We ran DFT-r2SCAN on NaRb$_{5}$C$_{2}$O$_{6}$F$_{2}$ (Pm) and found that its lowest optical phonon at the zone centre (negative if imaginary) is -89.04 cm⁻¹, its mean electronic relative permittivity is 2.237 and its long-wavelength refractive index (mean over directions) is 1.496. Experimentally, H2 (P63/mmc) has a highest zone-centre phonon of 4150 cm⁻¹ (coherent Raman spectroscopy of the Q1(0) vibron). We ran r2SCAN+D3(BJ) on H (Pa-3) (remark: without LO-TO splitting) and found that its highest zone-center phonon is 4404 cm⁻¹. We ran SCAN0 on CrCu$_{2}$S$_{4}$ (P$\bar{4}$2m) (+1% biaxial strain in the (001) plane) and found that its theoretical band gap is 2.06 eV. We ran DFT-HSE06 on ordered Ta$_{0.5}$Nb$_{0.5}$C (Pmmn) (remark: doubtful: it includes the strain energy of another functional's geometry) and found that its formation energy is -0.73 eV per atom. When LaClBrI (R3m) is calculated with DFT (LDA) (remark: without LO-TO splitting), the highest zone-center phonon is 290 cm⁻¹. We ran DFT-PBEsol on PtMg$_{2}$O$_{4}$ (Cmmm) and found that its lowest optical phonon at the zone centre (negative if imaginary) is 153.1 cm⁻¹, its mean electronic relative permittivity is 4.338 and its long-wavelength refractive index (mean over directions) is 2.083. We ran DFT-PBEsol on GaAl$_{3}$Ba$_{2}$Se$_{8}$ (Pm) and found that its electron effective mass is 0.50 electron masses. When Ag3TaSSe3 (R3m) is calculated with DFT-r2SCAN, the theoretical smallest direct gap is 2.370 eV.